Computed values

Compound  Space group  System  Theory  Result  experimental value
orthorhombic GeLi2Se2Te  Imm2  (001) in-plane biaxial strain of +1.5%  r²SCAN  lattice constant a 4.189 Å; lattice parameter b 12.47 Å; unit-cell edge length c 6.007 Å; ρ_calc 3.937 g/cm3; average nearest-neighbor distance 2.449 Å; shortest Te–X distance (X in the first shell) 2.679 Å  -
B1 BaTe  -  -  r²SCAN  lattice constant a 7.063 Å; ρ_calc 4.995 g/cm3; average nearest-neighbor distance 3.531 Å; mean bond length at the Te site for 6-fold coordination 3.531 Å  a = 6.99 Å (powder, X-ray diffraction), density = 5.13 g/cm³ (298 K)